Computed values

Within r2SCAN+U, NaTi2O4 (P1) is found to have a cell volume per atom of 12.6 Å³ per atom. In experiments on NaTi2O4 (Pnma), the volume is 10.51 Å³/atom (diffraction).
LiLa2FeO6 (R-3) was studied in r²SCAN, where its shear elastic modulus equals 64.5 GPa and its elastic modulus equals 166 GPa.
Within r²SCAN, ScMnC2 (P4/nmm) is found to have a crystal density of 4.82 g cm⁻³, an E_coh per atom of 5.91 eV atom⁻¹ and a D(EF) of 0.212 per eV per atom.
Within HSE06, O3-type NaCrS2 (R-3m) is found to have a calculated band gap of 2.35 eV.